Computed values

| compound | symmetry | case | theory | remark | calculated E_gap [eV] | lab value |
|---|---|---|---|---|---|---|
| GeSi₁₁ | C2 | sheared by +2.25% between the [100] and [010] axes | GFN1-xTB (tight binding) | - | 0.34 | - |
| GaAlPSb | P3m1 | - | HSE06 | - | 0.80 | - |
| TiAl₃ | Pm3̄m | with the lattice vectors of HfAl₃ | r2SCAN | - | 0.00 | unstrained TiAl3 (phase not stated): band gap = 0 eV (metallic, no gap) |
| MgP₂O₆ | C2/c | - | r2SCAN | - | 6.33 | - |
| MgO | Fm-3m | at 10 GPa | GW (G₀W₀@PBE) | - | 7.87 | MgO (rocksalt, Fm-3m) at ambient pressure: band gap = 7.5 eV (approximate value) |
| Li₃SbO₄ | Pmn2₁ | - | PBE+U | - | 2.75 | - |
| LaScTaNbO₈ | P2 | with the lattice vectors of LaLuTaNbO₈ | HSE06 | - | 4.96 | - |
| CuCl₂ | - | 2D sheet, under an in-plane biaxial strain of +1% | PBEsol | - | 0.00 | - |
| 2H-SiC | P63mc | -2% uniaxial strain along [1-100] | PBEsol+D3 | - | 2.01 | unstrained SiC (2H, P63mc): band gap = 3.2 eV |
| MgSnN2 | P3m1 | - | PBEsol+D3(BJ) | - | 0.00 | MgSnN2 (alloy, Fm-3m): band gap = 2.3 eV |
| BiInS₂Te | Imm2 | at a pressure of 2 GPa | PBE+D3(BJ) | - | 0.76 | - |
| CdC₆ | P6/mmm | at a pressure of 4.5 GPa | PBE | - | 0.00 | - |
| Ga₂AlP₃ | I4̄m2 | biaxially strained by -1.6% in the (001) plane | HSE06@PBE | - | 2.18 | - |
| HfSiC2 | P63mc | -0.8% biaxial strain in the (0001) plane | PBE | - | 0.89 | - |
| K₂SbNbO₆ | Pmm2 | - | HSE03 | - | 2.02 | - |
| Al₂Mo | P3̄m1 | - | optB88-vdW | - | 0.00 | Al2Mo (phase not stated): band gap = 0 eV (metallic, no gap) |
| LaSc₃B₄O₁₂ | R32 | with the lattice vectors of LaFe₃B₄O₁₂ | HSEsol | - | 6.63 | - |
| Ti₂GeSi₃ | P2/c | biaxially strained by -1% in the (001) plane | LDA | - | 0.00 | - |
| ZrSnS₃Se | P3m1 | biaxially strained by -0.75% in the (0001) plane | r2SCAN+D3(BJ) | - | 0.75 | - |
| Ta₂W₃CrC₆ | Cm | - | WC | - | 0.00 | - |
| In₃AlGa₂Se₆ | - | 2D sheet, under an in-plane biaxial strain of +2.4% | PW91 | - | 1.35 | - |
| Se | P3₁21 | - | HSE06 | - | 1.06 | band gap = 1.77 eV (hexagonal) |
| CuGaS₂ | Pmm2 | - | LAK | - | 1.21 | CuGaS2 (chalcopyrite, I-42d): band gap = 2.49 eV (direct) |
| Ge₂BiSb₃Te₈ | - | 2D sheet | revPBE | - | 0.35 | - |
| 2H-Ag | - | biaxially strained by -1.5% in the (0001) plane | PBE+D3(BJ) | - | 0.00 | unstrained Ag (Fm-3m): band gap = 0 eV (a metal, no gap) |
| cubic PbHfO₃ | Pm3̄m | - | PW91 | - | 2.49 | PbHfO3 (perovskite, Pbam): band gap = 3.4 eV (optical measurement) |
| CrPS4 | C2/m | no spin | HSE06 | - | 0.16 | CrPS4 (C2/m): optical gap = 1.4 eV (optical absorption edge) |
| PdSe2 | Pa-3 | - | LDA (VWN) | - | 0.00 | PdSe2 (layered pentagonal, Pbca): band gap = 0.5 eV (optical transmission and reflection) |
| rock salt InSe | Fm3̄m | at a pressure of 1 GPa | revTPSS | - | 0.00 | InSe (phase not stated) at ambient pressure: band gap = 1.2 eV |
| W₅GeSi₉ | Fmm2 | biaxially strained by -2% in the (001) plane | PBE | - | 0.00 | - |
| Mg₂AsI | R3m | ε_biax = +3% in the (0001) plane, all other strains zero | HSE06@PBE | - | 1.40 | - |
| InTe | R3m | at a pressure of 1.5 GPa | LDA | doubtful: the gap is so narrow that the bands may be crossed or inverted | 0.10 | InTe (I4/mcm) at ambient pressure: band gap = 0.22 eV (polycrystal, optical absorption) |